Calculated properties

NiCoHfSi2 (I-4m2, no. 119), biaxial ε_∥ = -1.5%, (100) plane
functional: PET-OMat-S (machine-learned potential)
volume per atom: 13.2 A^3/atom

LaSn2TaO6 (C2/m)
functional: MACE-MPA-0 (machine-learned potential)
volume per atom: 15.9 A^3/atom

1T-NbSe2 (P-3m1), -0.5% biaxial strain in the (0001) plane
functional: GFN1-xTB (tight binding)
volume per atom: 17.1 A^3/atom
measured: unstrained NbSe2 (P-6m2): volume 21.56 Å³/atom (diffraction)

strontium digallide (SrGa2) (P6/mmm, no. 191)
functional: PBE
volume per atom: 26.2 A^3/atom

Ni3PdFe3Mn (P4mm, no. 99), -0.5% axial strain in the [110] direction
functional: PBE
volume per atom: 12.2 A^3/atom

bismuth oxyfluoride (BiOF) (Fddd, no. 70)
functional: SevenNet-l3i5+D3(BJ) (machine-learned potential)
volume per atom: 15.5 A^3/atom
measured: BiOF (P4/nmm): volume 14.66 Å³/atom (diffraction)

IrCoNi2Si4 (Pm), -1.2% biaxial strain in the (001) plane
functional: PET-MAD-S 1.6 (machine-learned potential)
volume per atom: 12.3 A^3/atom

niobium disilicide (NbSi2) (Cmcm, no. 63)
functional: vdW-DF
volume per atom: 15.9 A^3/atom
measured: NbSi2 (P6222): volume 14.60 Å³/atom (diffraction)

ordered Cd0.5Hg0.5Se (P-4m2, no. 115), biaxial ε_∥ = +1%, (001) plane
functional: SevenNet-l3i5+D3(BJ) (machine-learned potential)
volume per atom: 29.3 A^3/atom

Ag (Fm-3m)
functional: PBE+rVV10L
volume per atom: 17.4 A^3/atom
measured: volume 17.06 Å³/atom (diffraction)

NiCo2FeB4 (Pm, no. 6), 4 GPa
functional: PET-OMat-S (machine-learned potential)
volume per atom: 7.7 A^3/atom

Ni2LaGe2 (I4/mmm, no. 139)
functional: r2SCAN
volume per atom: 17.3 A^3/atom

WZrO5 (Pmn2_1, no. 31), biaxial ε_∥ = +1.2%, (010) plane
functional: PET-OMAD-S (machine-learned potential)
volume per atom: 14.5 A^3/atom

PtNi3Ge4 (Pm), +3% biaxial strain in the (001) plane
functional: PET-OMat-S (machine-learned potential)
volume per atom: 14.8 A^3/atom

V4AgLuO12 (P-1, no. 2), biaxial ε_∥ = +0.5%, (001) plane
functional: MACE-MPA-0 (machine-learned potential)
volume per atom: 15.9 A^3/atom

B1 indium nitride, biaxial ε_∥ = +2.4%, (001) plane
functional: PBEsol
volume per atom: 12.8 A^3/atom
measured: unstrained InN (P63mc): volume 15.39 Å³/atom (diffraction)

CuGaCr4S8 (F-43m)
functional: PBE
volume per atom: 17.7 A^3/atom

In2B4N3P3 (Amm2, no. 38), 4 GPa
functional: PBE+D3(BJ)
volume per atom: 13.7 A^3/atom

GaNaS2 (I-42d, no. 122)
functional: PET-MAD-S 1.6 (machine-learned potential)
volume per atom: 22.8 A^3/atom

SnNiLaH2 (P6_3/mmc, no. 194), +1.5% axial strain in the [0001] direction
functional: PET-OMat-S (machine-learned potential)
volume per atom: 14.9 A^3/atom

Al2Ga2P3As (Amm2, no. 38), -1.2% axial strain in the [010] direction
functional: LDA
volume per atom: 20.3 A^3/atom

ordered MoS1.75Se0.25 (P3m1, no. 156), biaxial ε_∥ = -1%, (0001) plane
functional: PBE+D3(BJ)
volume per atom: 17.3 A^3/atom

Sr2HfZrO6 (P4/mmm)
functional: LDA
volume per atom: 13.6 A^3/atom

Se (P3121)
functional: PBE+D4
volume per atom: 24.3 A^3/atom
measured: volume 27.10 Å³/atom (diffraction)

Ni2ZrHfSi4 (Pm, no. 6)
functional: PBE
volume per atom: 14.4 A^3/atom

B4Ge (R-3m, no. 166)
functional: LDA
volume per atom: 9.3 A^3/atom

LiNaSb2F12 (R-3m, no. 166)
functional: PET-MAD-S 1.6 (machine-learned potential)
volume per atom: 16.3 A^3/atom

CoFe4 (Fmmm, no. 69)
functional: MEAM (force field)
volume per atom: 11.6 A^3/atom

NbWMo2Se8 (Imm2), +0.75% biaxial strain in the (010) plane
functional: PBE+D3(BJ)
volume per atom: 20.3 A^3/atom

Ru2NbSr3O9 (Cmmm, no. 65), biaxial ε_∥ = +1%, (001) plane
functional: MACE-MPA-0 (machine-learned potential)
volume per atom: 13.2 A^3/atom

ordered Mg0.375Zn0.625O (Pm, no. 6), -1% axial strain in the [001] direction
functional: rigid-ion Morse (force field)
volume per atom: 11.8 A^3/atom

CrNb2Hf2N5 (I4/mmm, no. 139)
functional: PET-OMat-S (machine-learned potential)
volume per atom: 11.0 A^3/atom